DFT results

Q: What does r2SCAN meta-GGA give for Li2SnF6 (lithium hexafluorostannate) (space group No. 162) (+1% uniaxial strain along [11-20])?
A: The softest optical mode frequency at q = 0 (negative if unstable) is 177.1 cm^-1, the average high-frequency dielectric constant is 2.167 and the long-wavelength index of refraction (isotropic average) is 1.472.

Task: estimate the PET-OMat-S (machine-learned potential) result for InGa4AlAs6 (space group No. 8).
Answer: softest optical mode frequency at q = 0 (negative if unstable) 40.54 cm^-1

Q: What does vdW-DF-cx give for NaBiS2 (sodium bismuth sulfide) (space group No. 166)?
A: The softest optical mode frequency at q = 0 (negative if unstable) is 105.9 cm^-1.

Task: estimate the optB88-vdW result for In2AsSb (space group P3m1) (at 1.5 GPa).
Answer: softest optical mode frequency at q = 0 (negative if unstable) 25.86 cm^-1

Task: estimate the PET-MAD-S 1.6 (machine-learned potential) result for ordered In0.5Ga0.375Al0.125N (space group No. 81).
Answer: softest optical mode frequency at q = 0 (negative if unstable) 105.3 cm^-1

Q: What does PET-OMAD-S (machine-learned potential) give for ordered Cd0.8Hg0.2S (space group No. 186)?
A: The softest optical mode frequency at q = 0 (negative if unstable) is 13.97 cm^-1.

Q: What does PBE+D3(BJ) give for trigonal tellurium (space group No. 152) (+1.5% shear strain between [1-100] and [0001])?
A: The softest optical mode frequency at q = 0 (negative if unstable) is 81.15 cm^-1.

Q: What does DFT (PBEsol) give for AlWCP (space group No. 156)?
A: The softest optical mode frequency at q = 0 (negative if unstable) is 116.7 cm^-1.

Q: What does DFT-LDA give for TiSiO4 (titanium orthosilicate) (space group No. 65)?
A: The softest optical mode frequency at q = 0 (negative if unstable) is 124.5 cm^-1.

Task: estimate the PET-OMat-S+D3(BJ) (machine-learned potential) result for ordered Hf0.25Zr0.75Se2 (space group No. 164) (-0.8% biaxial strain in the (0001) plane).
Answer: softest optical mode frequency at q = 0 (negative if unstable) 67.06 cm^-1

Task: estimate the DFT (PBE) result for SrCa2F6 (space group No. 139) (-2% biaxial strain in the (001) plane).
Answer: softest optical mode frequency at q = 0 (negative if unstable) 101.2 cm^-1, average high-frequency dielectric constant 2.273, long-wavelength index of refraction (isotropic average) 1.508 and linear birefringence (e-ray index minus o-ray index) 0.013

Q: What does DFT (PBEsol) give for K2CaC2O6 (space group No. 166) (+4.5% uniaxial strain along [1-100], other dimensions held)?
A: The softest optical mode frequency at q = 0 (negative if unstable) is 42.68 cm^-1, the average high-frequency dielectric constant is 2.570 and the long-wavelength index of refraction (isotropic average) is 1.603.
When unstrained K2CaC2O6 (R-3m) is measured, the refractive index is 1.605 (at 589 nm, in the basal plane).